Crystal & Space group & Method & Remark & Cell volume per atom [A^3/atom] & observed \\
\hline
SnGeSiC$_7$ & #8 & GFN1-xTB (tight binding) & - & 9 & - \\
CoCu$_6$ & #166 & MEAM (force field) & - & 12 & - \\
Y$_3$RhPd$_2$InSn$_2$ & #38 & GGA-PBEsol & - & 21 & - \\
MgHoSn & #139 & r²SCAN & - & 26 & - \\
ScMo2Al4 & I4/mmm & DFT-LDA & - & 16 & - \\
Ti$_3$Ru$_3$Ir$_2$PtSn$_3$ & #44 & HSE & - & 15 & - \\
ordered Mg$_{0.5}$Zn$_{0.5}$Pd & #123 & r²SCAN & - & 15 & - \\
SnPb$_3$Se$_4$ & #8 & rev-vdW-DF2 & - & 29 & - \\
Ca$_6$AuZn$_5$ & #65 & r²SCAN & - & 24 & - \\
AgCu2PS4 & Pmn21 & r²SCAN & - & 18 & - \\
CaPb$_4$S$_5$ & #71 & PET-OMat-S (machine-learned potential) & - & 26 & - \\
Cu$_4$Pd$_2$AuSn & #38 & HSE & - & 15 & - \\
MnSn$_4$Te$_5$ & #79 & r²SCAN & not the ground state & 31 & - \\
Au$_2$Cu & #189 & r²SCAN & - & 16 & - \\
ordered AgCl$_{0.5}$Br$_{0.5}$ & #42 & HSE & - & 33 & - \\
Ta$_3$Se$_{12}$I & #128 & PET-OMat-S (machine-learned potential) & - & 29 & - \\
Hf$_3$Mo$_2$Pd & #65 & r²SCAN & - & 18 & - \\
Rh$_2$ZnIn$_5$ & #84 & PET-OMAD-S (machine-learned potential) & - & 21 & - \\
Lu5ScAl2N & I4mm & r²SCAN+SOC & - & 22 & - \\
La$_3$PtTe$_2$ & #139 & PET-OMat-S (machine-learned potential) & - & 32 & - \\
BaSrNi$_2$Zn$_2$Ge$_4$ & #21 & r²SCAN & - & 19 & - \\
CrRh5 & P-62m & GGA-PBEsol & - & 13 & - \\
Y4NbN5 & I4 & r²SCAN & - & 14 & - \\
SnTe & Pnma & rVV10 & - & 34 & SnTe (Fm-3m): volume = 31.55 Å³/atom (diffraction) \\
BaAuAs & Cmcm & MACE-MPA-0 (machine-learned potential) & - & 28 & - \\
YHfZn6 & P-6m2 & PET-OMat-S (machine-learned potential) & - & 17 & - \\
Fe$_6$In$_2$SnPb$_3$ & #44 & HSE & not the ground state & 21 & - \\
YAuSi & #187 & r²SCAN & - & 21 & YAuSi (P63mc): volume = 20.03 Å³/atom (diffraction) \\
Ti5ReMo2 & Pmm2 & HSE & - & 16 & - \\
palladium (Pd) & #63 & EAM (force field) & - & 15 & Pd (Fm-3m): volume = 14.75 Å³/atom (diffraction) \\
TbSeO$_3$Cl & #62 & GGA-PBEsol & - & 18 & - \\
half-Heusler HoPdBi & - & PBEsol+U & - & 25 & - \\